DFT results

PBE+D3(BJ) predicts that LiAgSe in F-43m has a computed lowest direct bandgap of 0.281 eV. SCAN gives V2MoRu in Fm-3m (at 6 GPa) (remark: doubtful) an average Fermi velocity of 3.176 10⁵ m/s. GGA-PBE gives CaGaGeH in P3m1 a heat of formation of -0.41 eV per atom. GGA-PBEsol predicts that GeSiO4 in P-421m has a cell length a of 4.305 Å, a unit cell dimension c of 5.581 Å, a ρ_calc of 5.289 g/cc, a ⟨dNN⟩ of 1.795 Å, a minimum first-shell distance around Ge of 1.877 Å and a first-shell Ge bond distance (max.) of 1.891 Å. PET-OMat-S (machine-learned potential) predicts that Ga2InNSb2 in P3m1 has an elastic tensor component C11 of -117.7 GPa, an elastic tensor component C12 of 207.7 GPa, an elastic tensor component C13 of 31.50 GPa, an elastic tensor component C33 of 100.4 GPa and an elastic tensor component C44 of 14.35 GPa. GLLB-SC predicts that SrGe₆N₈ in Imm2 has a computed energy gap of 4.85 eV. GGA-PBE predicts that hcp metallic silver in P6₃/mmc has a volume of 17.9 Å³ per atom. As measured, it has a volume of 17.81 Å³/atom (diffraction). LDA predicts that Pb₃CdSeTe₃ in Pmmm (ε_[010] = -3.6%, uniaxial) (remark: doubtful) has a ΔE vs. the undeformed cell of 17.47 meV/atom. MACE-MPA-0+D3(BJ) (machine-learned potential) predicts that HgZnTe₂ in P6₃mc has a heat of formation of -0.22 eV per atom. GGA-PBEsol gives zirconium oxide sulfide (ZrOS) in P-4m2 (pressure: 5 GPa) a volume of 16.8 Å³ per atom. When ZrOS (P213) at ambient pressure is measured, the volume is 15.40 Å³/atom (diffraction). PET-MAD-S 1.6 (machine-learned potential) gives AlTiCN in R3m a heat of formation of -1.03 eV per atom. LDA predicts that Ga₅AlP₆ in P3m1 (uniaxially strained by +1% along [1-100], zero transverse strain) has a harmonic mean of the directional hole effective masses of 0.241 m₀. r²SCAN predicts that rutile GeO2 in P42/mnm (+0.8% biaxial strain in the (001) plane) (remark: without LO-TO splitting) has a maximum zone-center phonon frequency (no LO-TO splitting) of 840 cm⁻¹. In experiments on unstrained GeO2 (rutile, P42/mnm), the highest zone-centre phonon is 870 cm⁻¹ (single crystal, nonpolarized backscattering Raman). LDA predicts that Al2B2N3Sb in Amm2 has an electronic DOS in a window of about ±0.2 eV centered on the Fermi energy of 0.162 states/eV per atom. GGA-PBEsol gives Sr₂LaNbO₆ in Pmm2 an electron effective mass m* of 0.55 m₀. GGA-PBE predicts that Sr3Ti2SnO9 in P4/mmm (remark: doubtful) has a harmonic mean of the directional hole effective masses of 1.179 m₀. SevenNet-0 (machine-learned potential) gives Rb₃AgO₂ in R-3c a volume of 26.5 Å³ per atom. In the lab, Rb3AgO2 (P212121) shows a volume of 24.55 Å³/atom (diffraction). LDA predicts that Nb7Co6 in R-3m (-1.5% biaxial strain in the (0001) plane) has an electronic DOS in a window of about ±0.4 eV centered on the Fermi energy of 1.134 states/eV per atom. GGA-PBE predicts that ZnCu2 in I4/mmm has an electronic DOS in a window of about ±0.2 eV centered on the Fermi energy of 0.281 states/eV per atom. GGA-PBE predicts that TaNbO₅ in Pmm2 (ε_[001] = -0.5%, uniaxial) has a volume of 12.8 Å³ per atom. GGA-PBE gives Nb5Ge3 in I4/mcm a volume of 16.9 Å³ per atom. GGA-PBEsol predicts that Bi2RuFeO6 in R3 (-0.5% biaxial strain in the (0001) plane) has a net spin moment of 0.39 μB per atom. MACE-MPA-0 (machine-learned potential) predicts that PbCuTe₂ in P4/mmm has an elastic tensor component C44 of 10.51 GPa, a polycrystalline Poisson's ratio ν (Hill average) of 0.338, a longitudinal wave speed cL in a polycrystal of 2.926 km s⁻¹, a transverse sound velocity vt of the polycrystalline aggregate of 1.448 km s⁻¹ and an elastic-constant Debye temperature TD of 157.6 K. HSE gives A-type lanthanum(III) oxide (+3% biaxial strain parallel to (0001)) a computed energy gap of 4.93 eV. As measured, unstrained La2O3 (P-3m1) has a band gap of 6.0 eV (indirect, approximate). GGA-PBE predicts that MoMn₃O₈ in P2/m (+2% biaxial strain parallel to (001)) has a largest local magnetic moment (spin contribution) of 2.415 μB, a ΔE vs. the undeformed cell of 6.584 meV/atom and an average of the two in-plane principal stresses (tension taken as positive) of 5.569 GPa. PET-OMAD-S (machine-learned potential) gives CsPbClBr2 in P4/mmm a volume of 38.9 Å³ per atom. GGA-PBEsol gives Ba2GaTaO6 in P4/mmm a volume of 13.1 Å³ per atom. PET-OMat-S+D3(BJ) (machine-learned potential) predicts that MgZnO2 in P3m1 (+0.8% biaxial strain in the (0001) plane) has a ΔE vs. the undeformed cell of 0.831 meV/atom and an average of the two in-plane principal stresses (tension taken as positive) of 1.384 GPa. PET-OMAD-S+D3(BJ) (machine-learned potential) gives MgZnSe₂ in R3m (ε_[0001] = +3%, uniaxial) a ΔE vs. the undeformed cell of 5.058 meV/atom and a uniaxial normal stress (compression negative) of 2.352 GPa. optB88-vdW gives Ti₂Mo₂CN₃ in P3m1 a computed energy gap of 0.00 eV. GGA-PBE predicts that SnSi₃C₂Ge₂ in Cm (-1% biaxial strain parallel to (010)) has a volume of 16.1 Å³ per atom. PET-MAD-S 1.6 (machine-learned potential) gives Al₃As₂Bi in P3m1 (at the lattice parameters of Al₃As₂Sb) (remark: without LO-TO splitting) a maximum zone-center phonon frequency (no LO-TO splitting) of 374 cm⁻¹.